Crystal & Symmetry & Case & Theory & Remark & Result & expt. \\
\hline
Ho6Tl2C (331) surface & Fm-3m & - & DFT-r2SCAN & - & surface energy per unit area 1.2 J/m^2 & - \\
LuAgSe2 & P212121 & - & AMSET without the carriers' screening of phonons (r2SCAN's bands fitted to HSE06's, with spin-orbit coupling) & - & fraction of hole scattering due to polar phonons in the pure crystal at 600 K 99 %; p-type power factor anisotropy at 600 K (AMSET, best-axis peak over worst-axis value at the same doping) 3.4; peak thermoelectric power factor (PF) for holes along the most favorable axis calculated with AMSET at 600 K 4.2 μW/(cm K²); p-type conductivity at p = 10¹⁹ cm⁻³ and 600 K (AMSET) 16 S/cm; μh (p = 10¹⁹ cm⁻³, 600 K, AMSET) 10 cm²/Vs & - \\
YAlO3 & Pnma & - & r2SCAN with the gap of HSE06, with independent particles & - & largest principal refractive index in the long-wavelength limit 1.91; WDD single-effective-oscillator energy Eo 12.0 eV & - \\
ScAlO3 perovskite & - & - & r2SCAN+rVV10 & - & mean atomic volume 9 Å^3/atom & volume 9.30 Å³/atom (diffraction) \\
Mg3NiO4 & R-3m & wavelength: 193 & DFT-HSE06 & - & n(193 nm, HSE06) 2.05; birefringence at 193 nm from the HSE06 band structure 0.055 & - \\
AlTi2O5 & Cmc21 & - & r2SCAN+U & without LO-TO splitting & highest Γ-point phonon frequency 802 1/cm & - \\
Mg2ZnBN3 & P63/mmc & - & strained cells' levels (r2SCAN, without spin-orbit coupling) & - & DP constant for holes 2.5 eV & - \\
IrSbS & Pca2_1 & - & DFT-r2SCAN & - & heat of formation -0.6 eV/atom & - \\
CuGa2AsTe2 & I-4m2 & - & DFT-HSE06 & - & computed energy band gap 0.9 eV & - \\
CdMn2Cl6 & P-31m & - & DFT-HSE06 & without spin-orbit coupling & HSE06 Fermi surface complexity factor for electrons 0.9; me* (HSE06, lightest direction) 0.50 m₀; effective mass m* of electrons along the axis of largest mass from the HSE06 hybrid functional 0.71 m₀; smallest HSE06-calculated vertical energy difference between the electron band and the next band near the CB edge 0.47 eV; assured electron Fermi-surface complexity factor Nv*K* at the HSE06 level 0.9; assured HSE06 electron DOS effective mass 0.48 m₀ & - \\
VNi2P3 & Pnma & - & DFT-r2SCAN & - & bandwidth of hyperbolic dispersion 0.00 eV; CIE 1976 a,b chroma 1; CIELAB L* 77; color coordinate a* 0.00; colour coordinate b* 0.9; smallest principal plasma frequency ħω_p 1.37 eV & - \\
Co5Pt & C2/m & - & DFT-r2SCAN & - & heat of formation 0.0 eV/atom & - \\